Computed values

orthorhombic WSbO<sub>4</sub> in No. 30 by HSE12s -> theoretical band gap 0.00 eV
rhombohedral BeCs<sub>4</sub>Sb<sub>2</sub> in No. 166 by r²SCAN -> density 3.656 g/cm³, mean distance to the nearest neighbour 3.177 Å, lattice constant a 6.467 Å, lattice constant c 29.50 Å, mean distance from the Sb site to its first shell of neighbours 2.274 Å
cubic AgCaAs in No. 216 by r²SCAN -> density 5.312 g/cm³, mean distance to the nearest neighbour 2.828 Å, lattice constant a 6.532 Å, mean distance from the As site to its 4 nearest neighbours 2.828 Å
LiIr2Ge2 in I4/mmm by MACE-MPA-0 (machine-learned potential) -> elastic constant C44 13.37 GPa, Poisson's ratio (Hill average) 0.368
VCo3S4 in P-43m by PET-OMat-S (machine-learned potential) -> energy of formation -0.54 eV per atom
MoTi3CN in Amm2 by vdW-DF -> volume 13.1 Å³ per atom
rhombohedral Cs<sub>5</sub>H<sub>4</sub>F in No. 166 by SevenNet-l3i5 (machine-learned potential) -> bulk modulus 8 GPa
NbRhSn in F-43m, +0.75% uniaxial strain along [111] by evGW0@r2SCAN -> theoretical band gap 1.00 eV
phase III potassium nitrate, ε<sub>biax</sub> = +1% in the (10-10) plane by r2SCAN+D3(BJ) -> volume 14.6 Å³ per atom [observed: unstrained KNO3 (R3m): volume = 15.04 Å³/atom (123 K, diffraction)]
Hf4PtPd in P4/mmm, +2.4% uniaxial strain along [001] by PET-OMAD-S (machine-learned potential) -> lowest optical phonon at the zone centre (negative if imaginary) 62.00 cm⁻¹
trigonal Sn<sub>2</sub>HfC<sub>3</sub> in No. 156 by MS0 -> mean electron mass 0.57 electron masses
triclinic zinc orthovanadate (Zn<sub>3</sub>V<sub>2</sub>O<sub>8</sub>) in No. 2, external pressure of 10 GPa by GGA-PBEsol (remark: doubtful: the cell isn't fully relaxed) -> lowest optical phonon at the zone centre (negative if imaginary) -73.85 cm⁻¹
Sr2AgGa3 in Pmm2 by r²SCAN -> density 5.236 g/cm³, mean distance to the nearest neighbour 2.827 Å, lattice constant a 4.372 Å, lattice constant b 4.561 Å, lattice constant c 7.831 Å, mean distance from the Ag site to its 3 nearest neighbours 2.622 Å
trigonal SnSiGe<sub>2</sub> in No. 156, external pressure of 3 GPa by MVS -> theoretical smallest direct gap 0.300 eV
Ir2AgAuSn8 in I4/mmm, +2.25% shear strain between [001] and [100] by MACE-MPA-0 (machine-learned potential) -> energy relative to the unstrained cell 0.773 meV/atom, shear stress 0.457 GPa
BaTiAs2O8 in P-3 by MACE-MPA-0+D3(BJ) (machine-learned potential) -> bulk modulus 40 GPa
rhombohedral AlScY<sub>2</sub>S<sub>6</sub> in No. 146 by optB88-vdW -> volume 21.7 Å³ per atom
epsilon-indium monoselenide, +1.5% axial strain along [11-20] at fixed cross-section by DFT-LDA (remark: doubtful: the gap is so narrow that the bands may be crossed or inverted) -> theoretical band gap 0.07 eV [observed: unstrained InSe (P-6m2): band gap = 1.31 eV (4 K, near-band-edge photoluminescence peak)]
Ba2AlIn3O8 in P3 by MACE-MPA-0 (machine-learned potential) -> energy of formation -2.20 eV per atom
cubic strontium ferrate(IV) by vdW-DF -> lowest optical phonon at the zone centre (negative if imaginary) 171.1 cm⁻¹
orthorhombic NaRbH<sub>2</sub> in No. 38 by SevenNet-l3i5 (machine-learned potential) -> volume 21.7 Å³ per atom
hexagonal Ca<sub>6</sub>SeS<sub>5</sub> in No. 189 by PET-OMat-S+D3(BJ) (machine-learned potential) -> lowest optical phonon at the zone centre (negative if imaginary) 123.9 cm⁻¹
monoclinic bismuth sulfobromide (BiSBr) in No. 11 by r2SCAN+D3(BJ) -> volume 31.1 Å³ per atom [observed: BiSBr (Pnma): volume = 26.00 Å³/atom (diffraction)]
Fr2Tl2I3Br in Pm, -1% uniaxial strain along [001] by GGA-PBEsol (remark: without LO-TO splitting) -> top optical phonon 73 cm⁻¹
trigonal Al<sub>2</sub>In<sub>4</sub>PN<sub>5</sub> in No. 156 by mBEEF -> volume 15.2 Å³ per atom
trigonal GaCdRbBr<sub>6</sub> in No. 149 by GGA-PBEsol (remark: doubtful) -> hole mass (harmonic mean over directions) 1.919 m_e
rhombohedral In<sub>2</sub>ScRbI<sub>6</sub> in No. 146 by PET-MAD-S 1.6 (machine-learned potential) -> energy of formation -1.24 eV per atom
tetragonal IrBaGe in No. 129, ε<sub>biax</sub> = +1.5% in the (001) plane by HSE (remark: doubtful: it relaxed to a cell whose proportions differ from the given one's by over 8%) -> lowest optical phonon at the zone centre (negative if imaginary) 65.10 cm⁻¹
orthorhombic Ru<sub>2</sub>Ti<sub>2</sub>CN in No. 44 by PET-OMAD-S (machine-learned potential) -> energy of formation -0.54 eV per atom
rhombohedral tantalum disulfide (TaS<sub>2</sub>) in No. 166, ε<sub>biax</sub> = -1.6% in the (0001) plane by r2SCAN+D3(BJ) (remark: without LO-TO splitting) -> top optical phonon 389 cm⁻¹ [observed: unstrained TaS2 (2H, P63/mmc): highest zone-centre phonon = 400 cm⁻¹ (Raman spectroscopy)]
L12 CdPt<sub>3</sub>, ε<sub>biax</sub> = -0.8% in the (001) plane by DFT-LDA -> lowest optical phonon at the zone centre (negative if imaginary) 117.9 cm⁻¹
theta-MnN in I4/mmm by HSE -> density of states within about 0.4 eV of the Fermi level 0.205 states/eV per atom, largest spin moment on one atom 3.737 μB [observed: MnN (θ, tetragonally distorted rocksalt, I4/mmm): ordered moment = 3.3 μB (for Mn, 298 K, neutron powder diffraction)]